Formula	Space group	Case	experiment	Functional	Remark	Cell volume per atom [Å³ per atom]
tetragonal Ir1 La1 Si3	I4mm	-	volume 17.99 Å³/atom (diffraction)	LDA	-	17.6
trigonal Al1 Ga1 N2	P3m1	-	-	PBEsol	-	10.9
tetragonal Mg1 O1	P4₂/mnm	-	Mg1 O1 (Fm-3m): volume 9.34 Å³/atom (diffraction)	PET-OMat-S (machine-learned potential)	-	12.8
rhombohedral Si	R3̄m	pressurized to 10 GPa	Si (Fd-3m) at ambient pressure: volume 20.02 Å³/atom (diffraction)	SCC-DFTB (tight binding)	-	15.9
orthorhombic Cd1 Hg1 Se2	Pmn2₁	-	-	r²SCAN	-	29.3
D03 Fe₃Si	-	pressurized to 20 GPa	Fe3Si (Fm-3m) at ambient pressure: volume 11.34 Å³/atom (diffraction)	r²SCAN	doubtful	10.3
Cs2AgSbBr6 double perovskite	Fm-3m	-	-	r²SCAN	-	35.4
tetragonal Bi1 Cl2 Pr1 Te2	P4mm	uniaxial strain ∥ [110]: -0.5%	-	MACE-MPA-0+D3(BJ) (machine-learned potential)	-	27.7
tetragonal Br4 Pb1 Sr1	P4/nmm	pressurized to 8 GPa	-	r2SCAN+D3(BJ)	-	25.5
rutile TiO2	P42/mnm	+2% uniaxial strain along [100]	unstrained TiO2 (P42/mnm): volume 10.39 Å³/atom (300 K, diffraction)	rigid-ion Morse (force field)	-	10.6
monoclinic Mo3 Nb1 Ta1	Cm	uniaxial strain ∥ [010]: -1%	-	PBEsol	-	16.1
HfSiO4	Cmmm	-	HfSiO4 (I41/amd): volume 10.73 Å³/atom (diffraction)	optB88-vdW	-	10.4
NaCl-type HoAs	-	-	volume 24.00 Å³/atom (diffraction)	MACE-MPA-0 (machine-learned potential)	-	24.4
TaNbCN	Imm2	-	-	SevenNet-l3i5 (machine-learned potential)	-	11.4
rhombohedral Cd3 Pb1 S4	R3m	-	-	LDA	-	26.3
rhombohedral Cl3 Cs2 I3 Tl2	R3m	(0001)-plane biaxial strain: +1%	-	SevenNet-l3i5 (machine-learned potential)	-	43.6
hexagonal Al1 C6	P6/mmm	-	-	PET-OMat-S (machine-learned potential)	doubtful: it relaxed to a cell whose proportions differ from the given one's by over 8%	16.6
WMoS2Te2	P3m1	+1.5% biaxial strain in the (0001) plane	-	SevenNet-0+D3(BJ) (machine-learned potential)	-	20.6
K2TiAs2	Ibam	-	-	PET-OMAD-S (machine-learned potential)	-	30.7
tetragonal BiOI	P4/nmm	-	volume 24.16 Å³/atom (diffraction)	PBE+D3(BJ)	-	24.3
InAlP2	P3m1	-	-	GFN1-xTB (tight binding)	-	23.8
monoclinic As1 B4 In2 N5	Cm	-	-	rVV10	-	15.0
tetragonal Al2 Lu1 O6 Y1	P4/mmm	-	-	PBE	-	10.1
Mo2Nb2CN3	P3m1	-	-	MACE-MPA-0 (machine-learned potential)	-	10.7
Si3GeC2	Cc	-2.4% biaxial strain in the (001) plane	-	PBEsol	-	12.7
rhombohedral Ga2 In3 P5	R3m	-	-	PET-OMat-S (machine-learned potential)	-	24.2
hexagonal Al1 In2 O6 Sc1	P6̄m2	-	-	PBEsol	-	11.8
orthorhombic As1 Ca1 Cd1 I1	Pmm2	uniaxial strain ∥ [001]: +2%	-	PBEsol	-	37.4
monoclinic Pd2 Se3 Te1	P2₁	uniaxial strain ∥ [001]: +1%	-	PBEsol	-	20.5
cubic Co2 Ni1 Te4	Fd3̄m	-	-	PET-OMat-S (machine-learned potential)	-	21.2
orthorhombic Au1 La1	Cmcm	-	-	PET-OMAD-S (machine-learned potential)	doubtful: it relaxed to a cell whose proportions differ from the given one's by over 8%	26.6
cubic Co1 Fe1	Pm3̄m	-	volume 11.66 Å³/atom (diffraction)	PBEsol	-	10.9